| Formula | Space group | Case | Functional | Mean atomic volume [Å3/atom] | experimental value |
|---|---|---|---|---|---|
| Al1 As1 Se1 Zn1 | R3m, No. 160 | - | r²SCAN-L | 22.8 | - |
| Al1 Ca1 Pt2 Zr1 | I-4m2, No. 119 | - | r²SCAN | 20.8 | - |
| zircon-type LuVO4 | I4_1/amd, No. 141 | - | PET-MAD-S 1.6 (machine-learned potential) | 12.7 | volume 12.80 Å³/atom (298 K, diffraction) |
| Nb7 Ta2 | C2/m, No. 12 | +2% biaxial strain in the (100) plane | GGA-PBEsol | 17.7 | - |
| Ba2 Ga1 Nb1 O6 | Fm-3m, No. 225 | - | LDA | 12.7 | - |
| full-Heusler TaFe2Al | Fm-3m | at 16 GPa | LDA | 11.5 | - |
| As1 Br3 Sb2 Sr6 | C2/m, No. 12 | - | PET-OMat-S+D3(BJ) (machine-learned potential) | 34.6 | - |
| S2 Te1 Zn3 | I-4m2, No. 119 | -0.5% uniaxial strain along [001] | PET-OMat-S (machine-learned potential) | 23.1 | - |
| C1 N2 Nb4 Ta2 | C2, No. 5 | - | r²SCAN | 13.6 | - |
| P2 Sb2 Ta1 Ti3 | P3m1, No. 156 | - | PET-OMat-S (machine-learned potential) | 18.3 | - |
| Ca1 O4 Zn3 | P-4m2, No. 115 | - | r²SCAN | 13.1 | - |
| AgInSnTe3Se | P1 | - | rev-vdW-DF2 | 33.8 | - |
| LiSc2NbO6 | R3 | +1.5% biaxial strain in the (0001) plane | HSE06 | 11.8 | - |
| As2 In4 P1 Sb1 | I-4, No. 82 | - | GFN1-xTB (tight binding) | 29.1 | - |
| Ir1 Ru1 Sc1 Zr1 | F-43m, No. 216 | - | GGA-PBEsol | 16.6 | - |
| TiNbB4 | Pmma | 2 + 2 superlattice | r²SCAN | 8.9 | - |